Computed values

| Crystal | Symmetry | System | Method | Remark | Result | experimental value |
|---|---|---|---|---|---|---|
| rhombohedral F6 Ni1 Pt1 | #148 | - | B3LYP | - | total magnetic moment per atom 0.25 μB/atom | saturation moment per atom = 0.136 μB (LiSbF6 type, 4.2 K, magnetization vs 1/H) |
| orthorhombic K1 Np2 Te6 | #71 | - | PBEsol+SOC | - | total magnetic moment per atom 0.65 μB/atom | - |
| monoclinic Cs3 P1 S2 Se1 | #8 | Cm ordered phase, 33% dissimilar pairs | PBEsol+D3 | - | electron effective mass m* 0.63 m_e | - |
| tetragonal O2 Sn1 | #122 | - | GGA-PBEsol | - | mass per unit volume 3.796 g/cm3; mean nearest-neighbour distance 1.955 Å; lattice constant a 5.791 Å; unit-cell parameter c 7.863 Å; average distance from the Sn site to its 4 nearest neighbors 1.955 Å | O2 Sn1 (cassiterite, P42/mnm): density = 6.992 g/cm³ (299 K, X-ray diffraction) |
| SrPbMo2O8 | I-4 | +0.8% uniaxial strain along [001] | HSE06 hybrid DFT | - | mean transverse strain ε_trans -0.213 % | - |
| orthorhombic Cu2 Sn1 Te3 | #36 | ε_biax = +2% in the (001) plane, all other strains zero | HSE06 hybrid DFT | doubtful | calculated lowest direct bandgap 0.442 eV | - |
| WTiSiC3 | P3m1 | - | r2SCAN meta-GGA | - | elastic stiffness coefficient c33 406.6 GPa; elastic stiffness coefficient c44 16.45 GPa; ν (Hill average) 0.382 | - |
| orthorhombic Br5 Sc1 Sn1 | #71 | - | WC | doubtful: it includes the strain energy of another functional's geometry | E_form -1.34 eV/atom | - |
| hexagonal As2 Cr1 | #187 | - | GGA-PBEsol | without LO-TO splitting | top zone-centre optical mode 349 cm⁻¹ | - |
| RhCo3Ni2Cu6 | I4/mmm | - | r2SCAN meta-GGA | - | volume 11.6 Å3/atom | - |
| ordered As2S1.5Te1.5 | - | sheet, +3% in-plane biaxial strain | DFT-LDA | - | electron effective mass m* 0.11 m_e | - |
| α′-Ag3In | - | [111] axis strained by +3.6%, remaining dimensions unchanged | DFT-LDA | - | DOS within ~0.2 eV of EF 0.311 states/eV per atom; mean Fermi velocity ⟨vF⟩ 12.00 10⁵ m/s; strain energy 12.62 meV per atom; stress along the uniaxial loading direction (positive for tension) 5.939 GPa | - |
| trigonal Se2 Te4 W3 | #156 | - | GGA-PBEsol | - | electron effective mass m* 0.43 m_e | - |
| CsCoS2 | Immm | -1.5% biaxial strain in the (100) plane | PBEsol+DMFT | - | calculated electronic band gap 0.00 eV | - |
| wurtzite CdTe | #186 | - | r2SCAN meta-GGA | - | volume 35.4 Å3/atom | CdTe (F-43m): volume = 34.01 Å³/atom (diffraction) |
| monoclinic As1 In4 P3 S8 Se8 | #5 | - | HSE06 hybrid DFT | - | calculated lowest direct bandgap 2.602 eV | - |
| trigonal Mn1 O6 Se1 Sr1 | #149 | - | GGA-PBEsol | - | elastic stiffness coefficient c33 140.8 GPa; elastic stiffness coefficient c44 46.87 GPa; highest spin moment of any atom 2.615 μB; magnetocrystalline anisotropy energy (positive for an easy axis) 0.010 meV per atom; magnetocrystalline anisotropy energy density (positive for an easy axis) 0.122 MJ/m³; mL (most magnetic element) -0.020 μB | - |
| tetragonal Cu1 O2 Sr1 | #123 | cell parameters taken from SrAgO2 | r2SCAN meta-GGA | - | DOS within ~0.2 eV of EF 0.237 states/eV per atom; mean Fermi velocity ⟨vF⟩ 5.550 10⁵ m/s; Voigt–Reuss–Hill shear modulus 44.11 GPa; isotropic Young's modulus in the Voigt–Reuss–Hill (VRH) scheme 107.4 GPa; elastic stiffness coefficient c11 115.6 GPa; elastic stiffness coefficient c12 75.84 GPa | - |
| C6H15Cl3CuN2O | Pna21 | at 1 GPa | DFT-LDA | doubtful: the run may have ended in a false, metastable or unconverged electronic or spin state | total magnetic moment per atom 0.00 μB/atom | - |
| orthorhombic C2 Cl4 N3 P1 | #63 | at 1.5 GPa | GW (G0W0@PBEsol) | - | calculated electronic band gap 5.74 eV | - |
| tetragonal Au5 Hf3 | #123 | - | MN15-L | - | DOS within ~0.2 eV of EF 0.584 states/eV per atom | - |
| Fe3Al | Fm-3m | - | DFT-LDA | - | DOS within ~0.2 eV of EF 1.190 states/eV per atom; mean Fermi velocity ⟨vF⟩ 1.838 10⁵ m/s; spin polarisation in the vicinity of the Fermi level 10.67 %; highest spin moment of any atom 2.179 μB; magnetocrystalline anisotropy energy (positive for an easy axis) 0.000 meV per atom; magnetocrystalline anisotropy energy density (positive for an easy axis) 0.000 MJ/m³ | ordered moment = 2.14 μB (for Fe, Fe I site), magnetic anisotropy constant = -0.019 MJ/m³ (Fe3Al-type ordered, 80 K, K1, annealed, ordered) |
| tetragonal Au3 Mg4 Sb1 | #139 | - | BEEF-vdW | - | volume 20.0 Å3/atom | - |
| monoclinic Ag1 Cu4 Ni1 Sn2 | #6 | +2% equibiaxial strain in (010) | r2SCAN meta-GGA | - | volume 14.9 Å3/atom | - |